First-principles data

* Hf₆CSb (R3̄): HSE06 computed band gap 0.0 eV
* LaLiCu₂Ni₂ (P3̄m1): PET-OMat-S (machine-learned potential) volume per atom 16 Å3/atom
* IrSn₂ (Fm3̄m), +1.6% biaxial strain in the (001) plane: LDA electronic DOS in a window of about ±0.2 eV centered on the Fermi energy 0.468 states/eV per atom, average band velocity magnitude at E_F 7.072 10⁵ m/s
* Cu₃AsTe₄ (I4̄2m): optB88-vdW E_form 0.1 eV per atom
* Sr₃RuFe₂S₉ (P3̄m1): SCAN+rVV10 (remark: doubtful: it includes the strain energy of another functional's geometry) E_form -1.0 eV per atom
* Nb₅Mo (P3̄m1): MS0 computed band gap 0.0 eV
* PtPd₃Fe₄ (I4/mmm): PBEsol volume per atom 13 Å3/atom
* Zr4Ru8SnGe3 (Pm-3m): r2SCAN theoretical density 10.04 g/cm³, mean distance to the closest neighbouring atom 2.710 angstrom, lattice parameter along the a axis 6.298 angstrom, ⟨d⟩ from the Zr site to its 8 NNs 2.727 angstrom
* MgYIr₄ (F4̄3m): LDA computed band gap 0.0 eV
* CaCu₂O₃ (Pmmn), -0.5% biaxial strain in the (001) plane: MGGAC electronic DOS in a window of about ±0.4 eV centered on the Fermi energy 0.279 states/eV per atom
* V₂RhS₄Se₂ (P3m1): rev-vdW-DF2 net magnetization 0.1 μB/atom
* FeCu₂Al₄ (R3̄m): OFR2 electronic DOS in a window of about ±0.2 eV centered on the Fermi energy 0.348 states/eV per atom
* Ca₂Ag (P6̄2m): r2SCAN (remark: doubtful) electronic DOS in a window of about ±0.2 eV centered on the Fermi energy 0.628 states/eV per atom
* In₃S₄ (Fd3̄m), +1% biaxial strain in the (001) plane: PBEsol (remark: doubtful) strain energy per atom 0.667 meV per atom
* RuNi₃Co₂ (P3m1): r2SCAN net magnetization 1.0 μB/atom
* Au₄In₃Sb (P2/c): PBEsol (remark: doubtful: it relaxed to a cell whose proportions differ from the given one's by over 8%) E_form -0.2 eV per atom
* Zn5HgSSe5 (R3): HSE06 computed band gap 1.9 eV
* B₄N₃As (Amm2): HSE06 (remark: doubtful: it includes the strain energy of another functional's geometry) E_form -0.3 eV per atom
* filled beta-cristobalite-type CsTaN₂: PET-OMat-S (machine-learned potential) lowest Γ-point phonon frequency excluding acoustic modes (imaginary reported as negative) -91.14 1/cm
* Cd₆S₂SeTe₃ (Cm): PET-OMAD-S+D3(BJ) (machine-learned potential) (remark: without LO-TO splitting) highest-frequency Γ mode without LO–TO splitting 281 1/cm
* BeNi₂Si (P4/mmm): r2SCAN theoretical density 6.534 g/cm³, mean distance to the closest neighbouring atom 2.334 angstrom, lattice parameter along the a axis 2.750 angstrom, unit-cell parameter c 5.192 angstrom, ⟨d⟩ from the Ni site to its 14 NNs 2.492 angstrom
* MgCd2Zn2O5 (I-4m2), -0.8% biaxial strain in the (001) plane: r2SCAN photon energy at which the absorption coefficient reaches 10 μm⁻¹ 2.592 eV, reflectance R at λ = 589 nm 13.04 %, n at 589 nm 2.048, optical constant k at λ = 589 nm 0.361, n at 193 nm 1.924, optical constant k at λ = 193 nm 0.569
* RbAuF₄ (P4/mmm): LDA volume per atom 18 Å3/atom [measured: RbAuF4 (I4/mcm): volume 18.86 Å³/atom (diffraction)]
* Sn₇Ge₄Si (P3m1): HSE06 computed band gap 0.0 eV
* Pb3Ge2O7 (R-3c): PBEsol theoretical density 7.113 g/cm³, mean distance to the closest neighbouring atom 1.898 angstrom, lattice parameter along the a axis 10.40 angstrom, unit-cell parameter c 39.46 angstrom, ⟨d⟩ from the Ge site to its 4 NNs 1.769 angstrom
* V₂C (Pnma): optB86b-vdW (remark: doubtful: it includes the strain energy of another functional's geometry) E_form -0.5 eV per atom [measured: V2C (phase not stated): formation enthalpy -147.5 kJ/mol (298 K)]
* C₄H₅NO₄S (P1̄), +2% biaxial strain in the (100) plane, other dimensions held: HISS computed band gap 5.5 eV
* AuSnSb (P4₂22): HSE06 computed band gap 0.0 eV
* PtO₂ (Pa3̄), -1.2% biaxial strain in the (111) plane: MACE-MPA-0 (machine-learned potential) volume per atom 10 Å3/atom
* Ag₂HfWO₆ (R3): HSE06 (remark: doubtful: two programs disagree under PBEsol) median energy of optical excitations 8.802 eV
* GaB₂NP₂ (P3m1): SOGGA (remark: doubtful) average electron effective mass 0.24 m₀
* Rb₂PdPtO₄ (Amm2), +2.4% biaxial strain in the (100) plane: LDA volume per atom 20 Å3/atom